DFT results

Formula; Symmetry; System; Theory; Remark; Result; measured
ordered CdS0.8Te0.2(100) surface; #119; t_film = 6.3 Å; HSE; -; electron affinity χ 3.8 eV; -
At2 Pb1; #186; sheet, thickness 1 layer; GGA-PBEsol; -; E_vac − E_VBM 5.9 eV; -
ordered EuMg0.5Zn0.5Al3; #21; -; GGA-PBEsol; -; average distance from Zn to its 8 nearest neighbors 2.802 Å; -
In1 Pd3; #221; In-site Sb (Sb(In)), 1/8 substitution; PET-MAD-S 1.6 (machine-learned potential); -; substitutional energy 0.0 eV; -
Fe8 Ga1 Sc3; #8; Fe-site Os (Os(Fe)) (site 1 of 4), 1/24 substitution; HSE; -; "density of states N(E) averaged over approximately EF ± 0.4 eV 0.441 states/eV per atom; DOS spin polarization near EF -33.22 %; total spin magnetic moment of the cell 52.63 Bohr magnetons; largest single-site spin moment (m_max) 2.973 Bohr magnetons"; -
Cl6 Fr2 In1 Sc1(110) surface; #225; t_film = 15.4 Å; PET-MAD-S 1.6 (machine-learned potential); -; surface energy 0.2 J m⁻²; -
CaLa2Zn; P4/mmm; neutral La-on-Ca antisite, 32-atom cell, from the pure elements; GGA-PBEsol; -; formation enthalpy 0.1 eV; -
Ce1 Cl1 Te1; -; (001) film, about 8 Å thick, with selenium in place of the outermost tellurium; HSE; -; E_vac − E_VBM 6.3 eV; -
B1 C2 La1 Y1(100) surface; #107; t_film = 5.6 Å; HSE; -; calculated bandgap energy 0.0 eV; -
Au1 Co1 O2; #194; Co-site Mn (Mn(Co)), 1/8 substitution; r²SCAN; -; "lattice parameter a 2.895 Å; c-axis length 12.22 Å; average nearest-neighbor distance at the 6-coordinate dopant site 1.975 Å; volume change per atom 1.279 %"; -
ordered Hf0.5Ti0.5N; #164; Hf-site Ta (Ta(Hf)) (site 2 of 2), 16.7% Ta doping; GGA-PBEsol; -; density of states N(E) averaged over approximately EF ± 0.4 eV 0.363 states/eV per atom; -
V3CoNi2Si3; P3m1; As substituting for Si (site 2 of 3), 1 in 12; r²SCAN; doubtful; "density of states N(E) averaged over approximately EF ± 0.4 eV 0.567 states/eV per atom; DOS spin polarization near EF 8.07 %; total spin magnetic moment of the cell 10.21 Bohr magnetons; largest single-site spin moment (m_max) 1.399 Bohr magnetons"; -
Lu1 O6 Pb2 Sb1; #12; neutral native O interstitial (O(i)), supercell size: 30 atoms, reference: pure elements; r²SCAN; doubtful: the cell's symmetry or starting geometry may have kept it from a lower structure; formation enthalpy 2.9 eV; -
Hf2 N1 Pt1 V1; #123; neutral Pt vacancy defect (Va(Pt)), supercell size: 30 atoms, reference: pure elements; LDA; doubtful: it includes the strain energy of another functional's geometry; formation enthalpy 4.7 eV; -
ordered Zr0.5Ti0.5Se2; #10; Ti-site W (W(Ti)), 1/4 substitution; r²SCAN; -; density of states N(E) averaged over approximately EF ± 0.4 eV 0.373 states/eV per atom; -
ordered InSe0.75S0.25; #6; -; LDA; -; direction-averaged hole mass mh (harmonic mean) 0.129 m_0; -
Ge4 Sn3; #166; Ge-site Al (Al(Ge)) (site 2 of 4), 1/24 substitution; GGA-PBEsol; doubtful: it relaxed to a cell whose proportions differ from the given one's by over 8%; substitutional energy 0.5 eV; -
Al2 Ga1 N6 Sc3; #164; neutral antisite Ga on the Sc sublattice (Ga(Sc)) (site 2 of 2), supercell size: 48 atoms, reference: pure elements; N12; doubtful: it includes the strain energy of another functional's geometry; formation enthalpy 3.6 eV; -
In3 Mn1 S8 Zn2; #166; -; BLYP; -; "density of states N(E) averaged over approximately EF ± 0.4 eV 0.169 states/eV per atom; DOS spin polarization near EF 72.33 %; largest single-site spin moment (m_max) 3.694 Bohr magnetons"; -
Au1 Ga1 Zr1(110) surface; #216; t_film = 17.6 Å; HISS+SOC; -; calculated bandgap energy 0.0 eV; -
Al1 B4 Mg1; #191; Mg-site Ag (Ag(Mg)), 1/4 substitution; MS-B86bl; -; density of states N(E) averaged over approximately EF ± 0.4 eV 0.122 states/eV per atom; -
ordered KTa0.5Nb0.5O3; #225; -; HSE; -; "density 5.883 g cm⁻³; average nearest-neighbor distance ⟨dNN⟩ 2.155 Å; lattice parameter a 7.968 Å; average distance from Ta to its 6 nearest neighbors 1.995 Å; average distance from Nb to its 6 nearest neighbors 1.989 Å"; -
L10 CoPt; P4/mmm; -; r²SCAN; -; "lattice parameter a 2.674 Å; c-axis length 3.731 Å"; a = 2.691, c = 3.684 Å (diffraction)
gamma-TeO2; P212121; H substituting for O (next to 1 Te), 1 in 16; LDA; -; "total spin magnetic moment of the cell 0.993 Bohr magnetons; largest single-site spin moment (m_max) 0.206 Bohr magnetons"; -